Calculated properties

Cu5La [#191], on the lattice of LaCo5
functional: revTPSS
density of states within about 0.2 eV of the Fermi level: 0.706 states/eV per atom

SeTiO4 [#65]
functional: PET-MAD-S 1.6 (machine-learned potential)
lowest optical phonon at the zone centre (negative if imaginary): -418.1 cm⁻¹

ScFeO3 [#155]
functional: PBEsol+U
computed band gap: 2.72 eV

GaTaSi [#153]
functional: PBEsol
computed band gap: 0.00 eV

Hf2ZrS3Se3, sheet, +2% uniaxial strain along a shortest lattice vector, other dimensions held
functional: PET-MAD-S 1.6+D3(BJ) (machine-learned potential)
energy relative to the unstrained cell: 3.572 meV/atom
uniaxial stress, positive in tension: 1.403 N/m

yttrium tetraboride (YB4) [#127]
functional: LDA
formation energy: -0.64 eV per atom
measured: formation enthalpy = -261.7 kJ/mol (UB4 type, 298 K, reaction calorimetry with Pt)

AlGaInAs3 [#25], +1.5% uniaxial strain along [001]
functional: PBE0
computed band gap: 1.93 eV

CuNaCl2 [#38]
functional: PET-OMAD-S (machine-learned potential)
formation energy: -0.99 eV per atom

2H-tin disulfide, -1% uniaxial strain along [11-20]
functional: PBE+rVV10L
energy relative to the unstrained cell: 0.833 meV/atom
uniaxial stress, positive in tension: -1.142 GPa

GeSi13 [#160], -2% biaxial strain in the (0001) plane
functional: PBE
hole mass (harmonic mean over directions): 0.233 m_e
energy relative to the unstrained cell: 11.07 meV/atom
mean in-plane stress, positive in tension: -4.432 GPa

AgMn2F6 [#150]
functional: PBE+U
lattice constant a: 9.467 Å
lattice constant c: 4.772 Å

Ru2LaCaO6 [#225]
functional: PBE
density of states within about 0.2 eV of the Fermi level: 0.550 states/eV per atom
spin polarisation near the Fermi level: -41.37 %

ordered W0.5Mo0.5S2 [#187], +3% biaxial strain in the (0001) plane, other dimensions held
functional: PBE+D3(BJ)
electron effective mass: 0.61 electron masses

SnCuNi2 [#38], at 3 GPa
functional: PBE
volume: 13.2 Å³ per atom
measured: SnCuNi2 (Fm-3m) at ambient pressure: volume = 13.05 Å³/atom (diffraction)

1T-PtSe2 [P-3m1]
functional: LDA
volume: 19.3 Å³ per atom
measured: volume = 20.18 Å³/atom (diffraction)

AlGaBP3 [#156]
functional: WC
electron effective mass: 0.38 electron masses

BiTi2LaO6 [#8]
functional: r2SCAN
remark: doubtful: it includes the strain energy of another functional's geometry
formation energy: -2.88 eV per atom

arsenopyrite (iron arsenic sulfide), -2% biaxial strain in the (100) plane
functional: LDA
remark: doubtful
hole mass (harmonic mean over directions): 0.872 m_e
energy relative to the unstrained cell: 16.93 meV/atom

InGaAl8P10 [Cm]
functional: PBE
computed band gap: 1.51 eV

ordered Sr0.5Ca0.5ZrO3 [#44], at 10 GPa
functional: PBE
computed band gap: 3.80 eV

ordered Ta0.75Nb0.25S1.75Se0.25 [#156], +1.5% biaxial strain in the (0001) plane
functional: LDA
computed band gap: 0.00 eV

B-tantalum pentoxide [#15]
functional: PET-OMat-S (machine-learned potential)
volume: 12.4 Å³ per atom
measured: Ta2O5 (Pmmm): volume = 12.73 Å³/atom (diffraction)

β-TaNO, +1.6% biaxial strain in the (010) plane
functional: HSE06@PBE
computed band gap: 3.21 eV
measured: unstrained TaNO (P21/c): band gap = 2.4 eV

Cr4S3OBr4, two-dimensional crystal, +0.5% biaxial strain in its plane
functional: PBE+U
remark: doubtful
ionization energy: 6.39 eV